DFT results

- Ta2O5 (C2/m): DFT-HSE06 theoretical minimum vertical gap between the valence and conduction bands 4.88 eV, bandgap calculated with spin–orbit coupling (SOC) 4.69 eV, theoretical minimum vertical band gap in the presence of SOC 4.85 eV; vs experiment: Ta2O5 (Amm2): band gap = 4.0 eV (powder, diffuse reflectance); Ta2O5 (phase not stated): band gap = 4.0 eV
- F6HgRb3 (P2_1/c): DFT-r2SCAN theoretical minimum vertical gap between the valence and conduction bands 0.38 eV, bandgap calculated with spin–orbit coupling (SOC) 0.40 eV